Computed values

## CaLa$_2$Se$_4$ in Fd$\bar{3}$m
PBEsol+D3 results
remark: doubtful: it includes the strain energy of another functional's geometry
ΔH$_f$: -1.91 eV per atom

## InB$_3$N$_4$ in P$\bar{4}$m2
r2SCAN+D3(BJ) results
volume per atom: 7.7 Å³ per atom

## gallium nitride (GaN) in P4$_2$/mnm
GGA-PBEsol results
longitudinal sound velocity v$_l$ (polycrystalline): 7.087 km s⁻¹
v$_t$ (polycrystal): 3.889 km s⁻¹
Debye temperature from elastic constants: 565.5 K
measured: GaN (P63mc): transverse speed of sound = 4.44 km/s (from the single-crystal elastic constants); GaN (wurtzite, P63mc): longitudinal speed of sound = 8 km/s, Debye temperature = 600 K

## MgAl$_2$TiO$_6$ in R3
BEEF-vdW results
ΔH$_f$: -3.01 eV per atom

## Ag$_2$LuGaSe$_4$ in I$\bar{4}$
HSE results
computed band gap: 2.18 eV

## Hg$_4$MgZnSeTe$_5$ in Cm
HSE results
conduction-band effective mass: 0.05 m0

## YSH in P6$_3$/mmc, +2% (11$\bar{2}$0) biaxial strain, out-of-plane dimension fixed
PET-OMat-S (machine-learned potential) results
remark: without LO-TO splitting
ω$_{max}$(Γ): 1121 cm⁻¹

## Mg3HgO4 in P4/mmm
GGA-PBEsol results
computed band gap: 0.00 eV

## B$_2$Al$_4$P$_5$As in P3m1, under biaxial strain of +0.75% in the (0001) plane
r²SCAN results
volume per atom: 18.2 Å³ per atom

## SrAg2S2 in P-3m1
HISS+SOC results
lowest zone-center optical phonon frequency (negative if imaginary): 67.99 cm⁻¹

## WNi$_2$Al in P4/mmm
r2SCAN+rVV10 results
computed band gap: 0.00 eV

## Mo2N in P63/mmc
DFT-LDA results
ΔH$_f$: -0.58 eV per atom
measured: Mo2N (phase not stated): formation enthalpy = -19.5 kcal/mol (298.15 K, combustion calorimetry)

## ordered Ba$_{0.5}$Sr$_{0.5}$In$_{0.25}$Ga$_{0.75}$Al in I4mm
MACE-MPA-0 (machine-learned potential) results
remark: without LO-TO splitting
ω$_{max}$(Γ): 225 cm⁻¹

## ordered Sn$_{0.2}$Ge$_{0.1}$Si$_{0.7}$ in Imm2
r²SCAN results
remark: without LO-TO splitting
ω$_{max}$(Γ): 475 cm⁻¹

## Ag2CuIn in Pmm2
GGA-PBEsol results
volume per atom: 16.6 Å³ per atom

## zincite (zinc oxide), under biaxial strain of -3% in the (10$\bar{1}$0) plane
HSE results
volume per atom: 11.6 Å³ per atom
measured: unstrained ZnO (P63mc): volume = 11.90 Å³/atom (293 K, diffraction)